- Cs₂SbF₅ (Cmcm, orthorhombic): r2SCAN modulus of rigidity (G) 11 GPa, Young's modulus 29 GPa
- IrLaSi (P2₁3, cubic): r2SCAN average volume per atom 21.9 A^3/atom; vs measured: volume = 21.47 Å³/atom (diffraction)
- Pd2PtSn3 (P63/mcm), (10-10) surface: RPBE carbon adsorption energy calculated with the RPBE functional 4.33 eV, adsorption energy of CH₃ calculated with the RPBE functional 0.96 eV, RPBE adsorption energy of C relative to that of CH₃ 3.37 eV
- AlCuTe₂ (P4̄m2, tetragonal): r2SCAN+D4 enthalpy of formation -0.34 eV atom⁻¹
- TiScSb (Cmcm, orthorhombic): r2SCAN+rVV10 Wulff-averaged surface energy 1.07 J/m^2, percentage of total facet area from the dominant form in the equilibrium morphology 41 %, ECS flatness 1.75, elongation of the equilibrium crystal shape 1, formation energy at a particle size of 5 nm -0.580 eV atom⁻¹
- PdNdSb (P6₃/mmc, hexagonal): r2SCAN (remark: 4f moments left out) net spin moment 0.00 μB per atom
- GaZn₂AgSe₄ (I4̄2m, tetragonal): HSE06 computed band gap 1.89 eV
- PaON (P4/nmm, tetragonal): r2SCAN optical dielectric constant calculated with r2SCAN 8.06
- CsCl-type PdLi (Pm3̄m, cubic), (1 1 0) slab: r2SCAN E_vac − E_F 3.89 eV
- lanthanum overlayer separated from the (110) surface of GaP by 3 planes of MgS: PBEsol log10 of the midgap density of states 12.58 per eV and cm², ideal work of adhesion 1.44 J/m^2
- PtMg₂Ba (Cmcm, orthorhombic): r2SCAN+rVV10 net spin moment 0.00 μB per atom
- ScGd₂C₂I (P3̄m1, trigonal): r2SCAN calculated density 7.06 g/cm³, cohesive energy 5.50 eV atom⁻¹
- ZnCu₂I₄ (I4̄, tetragonal), Hᵢ: r2SCAN, against HSE06's band edges depth of the donor charge transition level from the CBM 2.27 eV, acceptor level of interstitial hydrogen above the valence-band maximum 1.33 eV, deepest defect level measured from the nearest band edge 1.33 eV
- HfO2: monoclinic HfO2 with 1 O and 4 H added, in charge state +2, structure 9545e7: PBEsol net change in energy since the start -0.24 eV
- Ni₂KGe₂ (I4/mmm, tetragonal): r2SCAN+rVV10 average volume per atom 19.6 A^3/atom
- BeNi₂TbB₅ (Imm2, orthorhombic): r2SCAN (remark: 4f moments left out) net spin moment 0.00 μB per atom